Computed values

Within r2SCAN+D3(BJ)-ATM, Ca₂V₂O₇ (space group P-1, #2) is found to have an ε_∞ (isotropic average) of 3.776 and a directionally averaged long-wavelength refractive index of 1.943.

ordered Hg₀.₂Zn₀.₈Te (space group Imm2, #44) was studied in Stillinger-Weber (force field), where its isotropic shear modulus μ (Hill approximation) equals 18.95 GPa, its polycrystalline Young's modulus (Hill) equals 50.52 GPa, its isotropic Poisson ratio (VRH) equals 0.333, its v_L (polycrystal) equals 3.488 km/s, its shear sound speed (polycrystalline) equals 1.746 km/s and its Debye temperature from elastic wave velocities equals 188.9 K.

Within DD-RSH-CAM, orthorhombic BeSiN2 (space group Pna21) is found to have a computed bandgap of 7.62 eV.

Within DFT (r2SCAN), Cu₂InAlS₄ (space group I-4, #82) is found to have an E_form of -0.82 eV/atom.

Within DFT-PBEsol, ZrAuCd2 (space group P4/mmm) is found to have an E_form of -0.23 eV/atom.

Within DFT (r2SCAN), anti-ThCr2Si2-type Gd₂BiO₂ is found to have a wavenumber of the lowest-lying optical phonon at the Brillouin zone centre (negative if imaginary) of 54.99 cm-1.

Within SevenNet-0 (machine-learned potential), Fe₄Ir (space group I4/m, #87) ([110] axis strained uniaxially by +2%) is found to have a wavenumber of the lowest-lying optical phonon at the Brillouin zone centre (negative if imaginary) of 112.0 cm-1.

NaGaO₂ (space group R-3m, #166) was studied in DFT-PBEsol (remark: without LO-TO splitting), where its highest phonon wavenumber at q = 0 (without LO–TO splitting) equals 552 cm-1.

Within DFT (LDA), NiAl5 (space group C2/m) is found to have an electronic DOS in a window of about ±0.2 eV centered on the Fermi energy of 0.385 states/eV per atom, a Drude ħω_p (rms average over x, y and z) of 7.483 eV and a ρ_0λ averaged over transport directions of 8.847 10⁻¹⁶ Ω m².

Sn₃Se₄ (space group Pbam, #55) was studied in HISS (remark: doubtful: it relaxed to a cell whose proportions differ from the given one's by over 8%), where its computed minimum direct energy gap equals 0.587 eV, its isotropic shear modulus μ (Hill approximation) equals 14.57 GPa, its polycrystalline Young's modulus (Hill) equals 35.83 GPa, its isotropic Poisson ratio (VRH) equals 0.230, its v_L (polycrystal) equals 2.785 km/s and its shear sound speed (polycrystalline) equals 1.649 km/s.

As measured, NiSi (Pnma) has a volume of 12.10 Å³/atom (diffraction). MnP-type NiSi was studied in LAK, where its V/N equals 12.2 Å^3/atom.

Within PET-OMat-S (machine-learned potential), double perovskite Sr₂AlTaO₆ ([001] axis strained uniaxially by +2.4%) is found to have a strain energy of 4.380 meV/atom and a longitudinal stress in uniaxial tension (+) or compression (−) of 4.635 GPa.

Within MACE-MPA-0+D3(BJ) (machine-learned potential), In₅SnBiSb₂Te (space group P1, #1) is found to have a shear sound speed (polycrystalline) of 1.478 km/s and a Debye temperature from elastic wave velocities of 150.3 K.

Pb₂HfO₄ (space group P4₂/mbc, #135) was studied in r2SCAN+rVV10, where its V/N equals 17.7 Å^3/atom.

SrPbSO₆ (space group P312, #149) was studied in hybrid DFT (HSE06), where its computed minimum direct energy gap equals 3.140 eV.

Within AM05, YNbO4 (space group F-43m) is found to have an electron band mass of 1.03 m₀.

NaRbK₂OI₂ (space group I4mm, #107) was studied in SCAN+rVV10, where its V/N equals 33.2 Å^3/atom.

Within hybrid DFT (HSE06), ordered Ge₀.₂₅Si₀.₇₅ (space group P3m1, #156) (ε_biax = +2.4% in the (0001) plane, all other strains zero) is found to have a computed bandgap of 0.97 eV.

Mg₂Cd₂STe₃ (space group Cm, #8) (ε_biax = -3.6% in the (001) plane, all other strains zero) was studied in DFT (r2SCAN), where its static dielectric constant κ equals 8.2.

BiGaO3 (space group Cm) (at 3 GPa) was studied in DFT (r2SCAN), where its V/N equals 12.6 Å^3/atom.

Within rSCAN, K₂AgOI (space group P4/mmm, #123) is found to have a computed bandgap of 1.26 eV.

CsEuS2 (space group P63/mmc) was studied in SevenNet-l3i5 (machine-learned potential), where its wavenumber of the lowest-lying optical phonon at the Brillouin zone centre (negative if imaginary) equals 30.38 cm-1.

Within hybrid DFT (HSE06), MoPt₂ (space group Immm, #71) (biaxial ε_∥ = -1.6%, (100) plane) is found to have a computed bandgap of 0.00 eV.

As measured, RbAuS (Cmcm) has a volume of 29.63 Å³/atom (diffraction). RbAuS (space group Cmcm, #63) was studied in PBEsol+D3(BJ), where its V/N equals 26.6 Å^3/atom.

In₃Al₂AsSb₄ (space group R3m, #160) (biaxial ε_∥ = -2%, (10-10) plane) was studied in DFT-PBEsol, where its wavenumber of the lowest-lying optical phonon at the Brillouin zone centre (negative if imaginary) equals 24.39 cm-1.

Within DFT (r2SCAN), Mg₃Nd (space group Fm-3m, #225) (remark: without LO-TO splitting) is found to have a highest phonon wavenumber at q = 0 (without LO–TO splitting) of 222 cm-1.

Cu₂CdSnS₂Se₂ (space group C2, #5) was studied in hybrid DFT (HSE06), where its computed bandgap equals 0.98 eV.

Ga₂B₄As₃Sb₃ (space group P3m1, #156) was studied in PET-OMat-S (machine-learned potential) (remark: without LO-TO splitting), where its highest phonon wavenumber at q = 0 (without LO–TO splitting) equals 636 cm-1.

Within DFT (r2SCAN), CuSnAsSe (space group R3m, #160) (at the lattice parameters of CuGeAsSe) is found to have an average nearest-neighbour interatomic distance of 2.367 Å and an average distance from the Sn site to its 4 nearest neighbors of 2.546 Å.

Within hybrid DFT (HSE06), LaRhAs (space group I4₁md, #109) (biaxial ε_∥ = -2.25%, (001) plane) is found to have a computed bandgap of 0.00 eV.

Within PET-OMAD-S (machine-learned potential), MgZnHg₂S₄ (space group I-42m, #121) (at the lattice parameters of MgCdHg₂S₄) (remark: without LO-TO splitting) is found to have a highest phonon wavenumber at q = 0 (without LO–TO splitting) of 293 cm-1.

Within DFT-PBEsol, rutile SnO₂ (ε_biax = +2% in the (100) plane, all other strains zero) is found to have a strain energy of 12.73 meV/atom and a direction-averaged in-plane stress σ_ip (positive for tension) of 8.411 GPa.